| Formula | Symmetry | Theory | Remark | Curie-Weiss temperature θ<sub>CW</sub> [K] | measured |
|---|---|---|---|---|---|
| LiFeW₂O₈ | #15 | r2SCAN+U | - | -49 | Curie-Weiss temperature = -69.5 K (from the magnetic susceptibility, on a polycrystal) |
| Ag2Ni2F7 | Fd-3m | r2SCAN | - | 250 | - |
| Rb<sub>2</sub>MnSc<sub>2</sub>S<sub>6</sub> | C2/m | r2SCAN | - | 27 | - |
| TcO<sub>2</sub> | P2<sub>1</sub>/c | r2SCAN | With all its spins parallel, the crystal lies 119 meV per spin above this order in r2SCAN, which is far less than in the model. So its spins don't follow the model, and none of these values can be relied on | -1320 | - |
| C<sub>15</sub>H<sub>13</sub>Br<sub>2</sub>MnN<sub>3</sub> | P-1 | r2SCAN+rVV10 | - | -28 | - |
| MgFe<sub>2</sub>P<sub>2</sub> | I4/mmm | r2SCAN | With all its spins parallel, the crystal lies 7.9 meV per spin above this order in r2SCAN, which is far less than in the model. So its spins don't follow the model, and none of these values can be relied on | -379 | - |
| LiCoPaO<sub>4</sub> | Imma | r2SCAN+U | - | -15 | - |
| Cs<sub>3</sub>FeSe<sub>3</sub> | Cmce | r2SCAN | - | -594 | - |